According to r2SCAN meta-GGA, Nb2Ta3 (I4/mmm) (on the lattice of Nb2W3) has an electronic density of states near the Fermi level (within about 0.2 eV) of 1.227 states/eV per atom.

According to DFT-LDA, ordered IrGe$_{0.25}$Si$_{0.75}$ (R3) (constrained to the Co$_4$GeSi$_3$ lattice) (remark: doubtful) has an electronic density of states near the Fermi level (within about 0.2 eV) of 0.066 states/eV per atom.

At the DFT (PBE) level, crednerite CuMnO$_2$ (remark: not the ground state; doubtful) shows an electronic density of states near the Fermi level (within about 0.2 eV) of 0.074 states/eV per atom and a spin polarization near E$_F$ of 99.44 %.

At the DFT (PBE) level, Ni$_3$Cu$_3$Sn$_2$ (R$\bar{3}$m) (pressurized to 20 GPa) shows an electronic density of states near the Fermi level (within about 0.2 eV) of 0.382 states/eV per atom.

At the DFT (PBE) level, TiNbN$_2$ (P$\bar{6}$m2) (constrained to the HfNbN$_2$ lattice) shows an electronic density of states near the Fermi level (within about 0.2 eV) of 0.533 states/eV per atom and an avg. Fermi velocity v$_F$ of 3.171 10⁵ m/s.

According to SCAN, hexagonal Ni$_2$In (P6$_3$/mmc) (pressurized to 10 GPa) (remark: doubtful: the average over energy may be far from the value at the Fermi level itself, and can even change the other way) has an electronic density of states near the Fermi level (within about 0.2 eV) of 0.574 states/eV per atom.

According to PW91, TiIrRu$_2$Si$_4$ (Pm) has an electronic density of states near the Fermi level (within about 0.2 eV) of 0.440 states/eV per atom.

According to LDA (VWN), rhombohedral MgCuO2 (R-3m, #166) has an electronic density of states near the Fermi level (within about 0.2 eV) of 1.361 states/eV per atom, an avg. Fermi velocity v$_F$ of 1.327 10⁵ m/s and a highest spin moment of any atom of 0.000 μ_B.

At the revPBE+D3(BJ) level, a sheet of Ge shows an electronic density of states near the Fermi level (within about 0.2 eV) of 0.140 states/eV per atom.

In experiments on InMnO3 (P63cm), the ordered moment is 3.25 μB (for Mn, at 1.5 K, by neutron diffraction, on a powder). At the PBE+U level, InMnO3 (P63/mmc) (-0.8% biaxial strain in the (0001) plane) (remark: not the ground state) shows an electronic density of states near the Fermi level (within about 0.2 eV) of 0.077 states/eV per atom, a spin polarization near E$_F$ of 100 %, a highest spin moment of any atom of 3.489 μ_B, a strain energy of 1.344 meV per atom and an average in-plane stress (tensile positive) of -2.220 GPa.

According to DFT-LDA, 1T-VSe$_2$ (constrained to the PtSe$_2$ lattice) has an electronic density of states near the Fermi level (within about 0.2 eV) of 1.190 states/eV per atom, an avg. Fermi velocity v$_F$ of 2.033 10⁵ m/s, a spin polarization near E$_F$ of 78.43 % and a highest spin moment of any atom of 1.494 μ_B.

According to DFT (PBE), Sc$_2$In (P6$_3$/mmc) has an electronic density of states near the Fermi level (within about 0.2 eV) of 1.376 states/eV per atom.

According to PW91, Hf2TiCN2 (I4mm) (+1% biaxial strain in the (001) plane, other dimensions held) has an electronic density of states near the Fermi level (within about 0.2 eV) of 0.329 states/eV per atom.

At the GFN1-xTB (tight binding) level, NbMoS$_2$Se$_2$ (P$\bar{6}$m2) (+3% equibiaxial strain in (0001), other strain components zero) (remark: doubtful: it relaxed to a cell whose proportions differ from the given one's by over 8%) shows an electronic density of states near the Fermi level (within about 0.2 eV) of 0.870 states/eV per atom, a strain energy of 14.96 meV per atom and an average in-plane stress (tensile positive) of 4.186 GPa.

At the r2SCAN meta-GGA level, Ti2AlN (P63/mmc) (-2.4% biaxial strain in the (0001) plane) shows an electronic density of states near the Fermi level (within about 0.2 eV) of 0.440 states/eV per atom.

According to RPBE, LuNi$_2$B$_2$C (I4/mmm) has an electronic density of states near the Fermi level (within about 0.2 eV) of 0.488 states/eV per atom.

At the r2SCAN+rVV10 level, TiS$_2$ (P$\bar{3}$m1) (ε$_{biax}$ = -3% in the (0001) plane) shows an electronic density of states near the Fermi level (within about 0.2 eV) of 0.118 states/eV per atom, a strain energy of 21.32 meV per atom and an average in-plane stress (tensile positive) of -5.865 GPa.

At the DFT (PBE) level, MgAl$_2$PbO$_6$ (P4/mmm) (pressurized to 1.5 GPa) shows an electronic density of states near the Fermi level (within about 0.2 eV) of 0.628 states/eV per atom.

According to SCAN, Ti$_2$Nb (P$\bar{3}$m1) has an electronic density of states near the Fermi level (within about 0.2 eV) of 1.221 states/eV per atom.

At the r2SCAN meta-GGA level, Ti2AgCu (P4mm) (+3.38% shear strain between [001] and [100]) shows an electronic density of states near the Fermi level (within about 0.2 eV) of 0.543 states/eV per atom and an avg. Fermi velocity v$_F$ of 3.807 10⁵ m/s.

At the DFT (PBE) level, K2CoNiO4 (P-3m1) (remark: doubtful) shows an electronic density of states near the Fermi level (within about 0.2 eV) of 0.287 states/eV per atom and a spin polarization near E$_F$ of 72.89 %.

At the PBE+D3(BJ) level, YAlB2N4 (P3m1) shows an electronic density of states near the Fermi level (within about 0.2 eV) of 0.383 states/eV per atom.

According to RPBE, B1 InN (remark: doubtful) has an electronic density of states near the Fermi level (within about 0.2 eV) of 0.020 states/eV per atom.

As measured, MnS (α, Fm-3m) at ambient pressure has an ordered moment of 5 μB (for Mn, low temperature, neutron diffraction). According to DFT (PBEsol), MnS (P6$_3$/mmc) (pressurized to 20 GPa) has an electronic density of states near the Fermi level (within about 0.2 eV) of 0.447 states/eV per atom, an avg. Fermi velocity v$_F$ of 2.870 10⁵ m/s and a highest spin moment of any atom of 2.091 μ_B.